Computed values

Ca3PbF8 (Pm-3m), -0.8% biaxial strain in the (001) plane by B3PW91 -> computed Eg^dir 7.414 eV
rhombohedral Sc2SeS (No. 166) by MS-PBEl -> mean density of states in a window of roughly ±0.2 eV centred on EF 0.478 states/eV per atom, Fermi-surface average of vF 4.054 10⁵ m/s, ΔE relative to R3m 15.91 meV atom⁻¹
cubic MgLaAuGa (No. 216) by r²SCAN -> enthalpy of formation -0.63 eV/atom
monoclinic BaSr3Sn2S8 (No. 5) by HSE06 -> computed Eg 3.52 eV
trigonal RbLiZnO2 (No. 156) by TM -> enthalpy of formation -1.50 eV/atom
orthorhombic Ba3ZnO4 (No. 65) by evGW@r2SCAN -> computed Eg 3.09 eV
trigonal Pb2Sn2ZnTe5 (No. 156) by PBEsol (remark: without LO-TO splitting) -> highest-frequency Γ mode without LO–TO splitting 184 cm⁻¹
tetragonal Sr2AgO4 (No. 139) by LDA -> K0 126 GPa
VNb2C2 (R-3m) by r2SCAN+D3(BJ)+SOC -> enthalpy of formation -0.61 eV/atom
rock-salt TiN (No. 225) by PET-OMat-S (machine-learned potential) -> mean atomic volume 9.6 A^3/atom; vs measured: volume = 9.49 Å³/atom (diffraction)
tetragonal BaCa3Ag2 (No. 99) by MS-B86bl -> mean density of states in a window of roughly ±0.4 eV centred on EF 0.846 states/eV per atom
rhombohedral HgZn4S2Te3 (No. 160) by PBEsol -> mean atomic volume 25.5 A^3/atom
hexagonal VB2 by LDA -> mean atomic volume 7.5 A^3/atom; vs measured: volume = 7.82 Å³/atom (diffraction)
rhombohedral ScInN2 (No. 166), +1.6% biaxial strain in the (0001) plane by optB86b-vdW -> ΔE vs. the undeformed cell 7.769 meV atom⁻¹, mean biaxial stress (tension positive) 6.441 GPa
epsilon-In2S3, +3% shear strain between [0001] and [1-100] by evGW0@r2SCAN -> computed Eg 1.49 eV; vs measured: unstrained In2S3 (β, I41/amd): band gap = 2.0 eV (direct)
orthorhombic TaNbW2 (No. 44) by PBEsol -> mean density of states in a window of roughly ±0.2 eV centred on EF 0.634 states/eV per atom, Fermi-surface average of vF 6.186 10⁵ m/s, GH 93.10 GPa, Young's modulus (Voigt–Reuss–Hill average) 248.9 GPa, intraband plasma frequency ωp (isotropic average) 7.134 eV, bulk resistivity × MFP, directional mean 7.557 10⁻¹⁶ Ω m²
In3GaP4 (P3m1) by B1WC -> computed Eg 1.31 eV; vs measured: In0.75Ga0.25P (P63mc): band gap = 1.6 eV (nanostructure, 10 K, photoluminescence assigned to band-to-band emission)
tetragonal Ni2Co3 (No. 139) by PET-OMat-S (machine-learned potential) -> enthalpy of formation 0.11 eV/atom
Mg2Zr2Au2AgZn (P-4m2) by HSE06 -> computed Eg 0.00 eV
zinc-blende AlAs by PET-MAD-S 1.6 (machine-learned potential) -> mean atomic volume 22.9 A^3/atom; vs measured: volume = 22.67 Å³/atom (diffraction)
trigonal TaWMo2S8 (No. 156) by r2SCAN+rVV10 -> mean density of states in a window of roughly ±0.4 eV centred on EF 0.177 states/eV per atom
tetragonal In5PAs4 (No. 119) by PET-OMAD-S (machine-learned potential) (remark: without LO-TO splitting) -> highest-frequency Γ mode without LO–TO splitting 302 cm⁻¹
IrGe (P63/mmc) by HSE06 -> mean density of states in a window of roughly ±0.2 eV centred on EF 0.279 states/eV per atom, Fermi-surface average of vF 10.77 10⁵ m/s
L21 Cu2ZnAl (Fm-3m) by LDA -> mean density of states in a window of roughly ±0.2 eV centred on EF 0.171 states/eV per atom, Fermi-surface average of vF 14.15 10⁵ m/s